Simulation summary

alpha-Cr, at 8 GPa / PET-OMAD-S (machine-learned potential) / bulk modulus: 284 GPa [measured: Cr (Im-3m) at ambient pressure: bulk modulus 160 GPa (298 K)]
Lu (P63/mmc) / GGA-PBEsol / bulk modulus: 50 GPa [measured: bulk modulus 47.4 GPa (298 K)]
AlAs / GGA-PBEsol / bulk modulus: 72 GPa [measured: bulk modulus 77 GPa (zincblende)]
VWCP (R3m) / GGA-PBEsol / bulk modulus: 243 GPa
AlN, uniaxially strained by +0.75% along [11-20] / GGA-PBEsol / bulk modulus: 199 GPa [measured: unstrained AlN (wurtzite, P63mc): bulk modulus 208 GPa]
HfAu2Zn (Fm-3m) / PET-OMAD-S (machine-learned potential) / bulk modulus: 148 GPa
CdHgS₂ (Cm) / GGA-PBEsol / bulk modulus: 61 GPa
TiMoC (I41md) / r²SCAN / bulk modulus: 203 GPa
scheelite-type KTcO4 (I41/a) / GGA-PBEsol / bulk modulus: 22 GPa
RbO₃Cl (R3m), at the lattice parameters of RbO₃Br / MACE-MPA-0 (machine-learned potential) (remark: doubtful: it relaxed to a cell whose proportions differ from the given one's by over 8%) / bulk modulus: 15 GPa
TiVC (R3m) / GGA-PBEsol / bulk modulus: 183 GPa
3R-CuRhO₂ / GGA-PBEsol / bulk modulus: 188 GPa
WAlB MAB phase / PET-OMAD-S (machine-learned potential) / bulk modulus: 221 GPa
HfVB₂ (P4/mmm) / GGA-PBEsol / bulk modulus: 199 GPa
CuInTe2 (I-42d) / PET-OMAD-S (machine-learned potential) / bulk modulus: 48 GPa [measured: bulk modulus 36 GPa]
VZn₃ (Pm-3m), at 2 GPa / PET-OMAD-S (machine-learned potential) / bulk modulus: 136 GPa